Crystal, Symmetry, Functional, Volume [Å³/atom], expt.
TmTe5, Cmcm, r2SCAN+rVV10, 35.4, -
Li2Cr4Si4O13, P-1, r2SCAN+U, 11.4, -
YTh2B6C3, P6/mmm, r²SCAN, 11.9, -
Sb3Te, Cmcm, r2SCAN+rVV10, 30.6, -
B2 YRh, Pm-3m, r²SCAN, 19.9, volume 19.77 Å³/atom (diffraction)
GeS2, Ibam, rev-vdW-DF2, 25.9, GeS2 (I-42d): volume 22.88 Å³/atom (diffraction)
LiNbO3-type MnSnO3, -, r²SCAN, 11.7, MnSnO3 (R-3): volume 12.02 Å³/atom (diffraction)
ThRuSi2, P21/m, r²SCAN, 18.6, -